DFT results

SrRhGa (P4/nmm) | r²SCAN+rVV10 | formation energy from the elements -0.68 eV per atom
Tl3PO4 (Imm2) | DFT-r2SCAN | formation energy from the elements -1.63 eV per atom
YIr₂Si₂ (No. 62), no spin | DFT-r2SCAN | formation energy from the elements -1.14 eV per atom
KCl·H2O (Pmma) | r²SCAN+rVV10 | formation energy from the elements -1.53 eV per atom
In₂Hf₄N₃ (No. 160) | DFT-r2SCAN | formation energy from the elements -1.25 eV per atom
Cs₂SeBr₆ (cesium hexabromoselenate(IV)) (No. 225) | r²SCAN+rVV10 | formation energy from the elements -1.11 eV per atom
Ba₄Pd₉Ag₄ (No. 166) | DFT-r2SCAN | formation energy from the elements -0.43 eV per atom
Ba₂Si (dibarium silicide) (No. 62) | DFT-PBE | formation energy from the elements -0.34 eV per atom; vs measured: formation enthalpy -107 kJ/mol (powder, Knudsen effusion vapour pressures)
BaZrMo2S6 (P-6) | DFT-r2SCAN | formation energy from the elements -1.49 eV per atom
LaLu₃Ir₄ (No. 123) | DFT-r2SCAN | formation energy from the elements -0.89 eV per atom
Sc2O2Se (P63/mmc) | DFT-r2SCAN | formation energy from the elements -3.23 eV per atom
NiSi₂ (nickel disilicide) (No. 225) | DFT-r2SCAN | formation energy from the elements -0.35 eV per atom; vs measured: formation enthalpy -20.7 kcal/mol (CaF2 type)
Li₂ZrPtSb₂ (No. 115) | r²SCAN+rVV10 | formation energy from the elements -0.71 eV per atom
Lu₃InTe₅ (No. 11) | r²SCAN+rVV10 | formation energy from the elements -1.30 eV per atom
TcPd₉As (No. 47) | DFT-r2SCAN | formation energy from the elements -0.12 eV per atom
HfPtGe (No. 62) | DFT-r2SCAN | formation energy from the elements -0.96 eV per atom
Ca₃PrPd₄ (No. 123) | DFT-r2SCAN | formation energy from the elements -0.69 eV per atom
Ba₂Pt₂H (No. 71) | DFT-r2SCAN | formation energy from the elements -0.68 eV per atom
orthorhombic yttrium monoaluminate | DFT-r2SCAN | formation energy from the elements -3.64 eV per atom; vs measured: formation enthalpy -1813.4 kJ/mol (perovskite, 298 K)
Rb₃W₂Co₄As₆ (No. 139) | DFT-r2SCAN | formation energy from the elements -0.32 eV per atom
Tl₃AlSe₄ (No. 121) | r²SCAN+rVV10 | formation energy from the elements -0.62 eV per atom
Ge2As2S (Cc) | r²SCAN+rVV10 | formation energy from the elements -0.12 eV per atom
BaSn₂H (No. 156) | r²SCAN+rVV10 | formation energy from the elements -0.44 eV per atom
Sm3Co2Ge4 (C2/m) | DFT-r2SCAN | formation energy from the elements -0.72 eV per atom
Chevrel-phase TlMo₆Se₈ | DFT-r2SCAN | formation energy from the elements -0.60 eV per atom
defect chalcopyrite zinc aluminum selenide | DFT-r2SCAN | formation energy from the elements -0.99 eV per atom
rock-salt VC (Fm-3m) | DFT-r2SCAN | formation energy from the elements -0.53 eV per atom; vs measured: formation enthalpy -24.1 kcal/mol (cubic face-centered)
Y2CuO2Br3 (Pm) | r²SCAN+rVV10 | formation energy from the elements -2.47 eV per atom
Li₂AcRh₃ (No. 191) | DFT-r2SCAN | formation energy from the elements -0.33 eV per atom
MgCdCl₄ (No. 10) | r²SCAN+rVV10 | formation energy from the elements -1.82 eV per atom
Cu₄TiS₄ (No. 215) | r²SCAN+rVV10 | formation energy from the elements -0.71 eV per atom
Th₂Sn (No. 194) | DFT-PBE | formation energy from the elements -0.40 eV per atom